According to DFT-PBEsol, In2CO (space group R-3m) (-2.4% uniaxial strain along [0001]) has a density of states within about 0.2 eV of the Fermi energy of 0.187 states/eV per atom and an average Fermi velocity of 4.844 10⁵ m/s.
Experimentally, Pt3Zn (Pm-3m) has a volume of 14.75 Å³/atom (diffraction). According to PET-OMAD-S (machine-learned potential), L12 Pt3Zn has a volume of 14.5 Å^3/atom.
In experiments on PdS (P42/m), the volume is 17.08 Å³/atom (diffraction). At the DFT-r2SCAN level, vysotskite (PdS) (space group P42/m) shows a volume of 17.4 Å^3/atom.
According to DFT-PBE, Cr3SiP (space group Pnma, No. 62) has a heat of formation of -0.30 eV per atom.
According to EAM (force field), FeNi (space group Pm-3m, No. 221) (remark: without LO-TO splitting) has an ω_max(Γ) of 265 cm⁻¹.
At the PBE+U level, NaLiCrF5 (space group P-1, No. 2) shows a length of lattice vector a of 5.451 angstrom, a b-axis length of 5.853 angstrom and a cell parameter along the c axis of 7.367 angstrom.
At the rev-vdW-DF2 level, Au2In (space group P63/mmc, No. 194) shows a heat of formation of -0.09 eV per atom.
According to GLLB-SC, ordered Hf0.5Zr0.5Cl4 (space group P2, No. 3) (under biaxial strain of -0.75% in the (001) plane) has a calculated band-gap energy of 6.02 eV.